DFT results

As measured, unstrained LiO (P63/mmc) has an optical gap of 3.0 eV (powder, 295 K, UV/Vis diffuse reflectance). With GLLB-SC, we obtain for hexagonal LiO (-1.5% [1$\bar{1}$00] uniaxial strain) a calculated smallest valence-to-conduction band gap at the same k-point of 4.638 eV.